Calculated properties

According to r2SCAN meta-GGA, Hf4Zr2CS5 (Cm) has a density of electronic states g(E) within roughly 0.4 eV on either side of the Fermi level of 0.362 states/eV per atom.

At the DFT (PBE) level, Sn2PbSi (R3m) (remark: doubtful: it includes the strain energy of another functional's geometry) shows a formation energy from the elements of 0.23 eV per atom.

At the DFT (PBE) level, Ni4WTi (F-43m) shows a volume of 12.4 Å³/atom.

According to DFT (PBE), orthorhombic SnAg3 has a density of 9.455 g/cm³, a mean NN distance of 2.981 Å, an a-axis length of 4.883 Å, a cell parameter along the b axis of 6.071 Å, a length of lattice vector c of 5.241 Å and an average Ag-site bond length (12 nearest neighbors) of 3.015 Å. In the lab, it shows a density of 9.93 g/cm³ (Cu3Ti type (oP8)) and a = 2.99, c = 4.81 Å (on the paper's own axes).

At the DFT (PBE) level, CdSiMoO6 (P312) shows a calculated Eg^dir of 2.103 eV.

According to PET-OMat-S (machine-learned potential), Heusler GaMnCo2 (Fm-3m) has a polycrystalline longitudinal elastic wave velocity vl of 6.156 km s⁻¹, a transverse sound velocity vt of the polycrystalline aggregate of 3.402 km s⁻¹ and a Debye temperature derived from elastic moduli of 499.6 K. Measurements on it find a Debye temperature of 360 K (L21 full Heusler, single crystal, calorimetric, specific heat).

At the SevenNet-l3i5 (machine-learned potential) level, ZrAl (P4/mmm) (remark: without LO-TO splitting) shows a highest Γ-point phonon frequency of 281 1/cm.

At the GFN1-xTB (tight binding) level, Y3Si6N11 (P4bm) (+3% biaxial strain in (001), no Poisson relaxation) (remark: doubtful) shows a directionally averaged hole effective mass (harmonic mean) of 4.301 mₑ.

At the PET-OMat-S (machine-learned potential) level, ordered Cd0.5Hg0.5S (Pmm2) ((100) biaxial strain, ε = -3%) shows a volume of 25.7 Å³/atom.

At the DFT (PBE) level, Sn6C5Ge (Cm) shows a density of electronic states g(E) within roughly 0.4 eV on either side of the Fermi level of 0.083 states/eV per atom.

According to DFT (PBEsol), Zn3LaSi2 (P6/mmm) has a volume of 17.6 Å³/atom.

At the rSCAN level, SnSi3C2Ge2 (Pmm2) shows a density of electronic states g(E) within roughly 0.2 eV on either side of the Fermi level of 0.251 states/eV per atom.

At the DFT (PBE) level, purple plague (Al2Au) (Fm-3m) (under 12 GPa) shows a density of electronic states g(E) within roughly 0.2 eV on either side of the Fermi level of 0.281 states/eV per atom and an average vF of 11.27 10⁵ m/s.

At the DFT (PBE) level, ReK2Br6 (Fm-3m) (constrained to the K2ReCl6 lattice) shows an incompressibility of 31 GPa.

According to HSEsol, Ga2AlN2Sb (Imm2) has a calculated Eg of 0.00 eV.

According to DFT (PBE), Al2CoRu (Fm-3m) has a volume of 12.6 Å³/atom.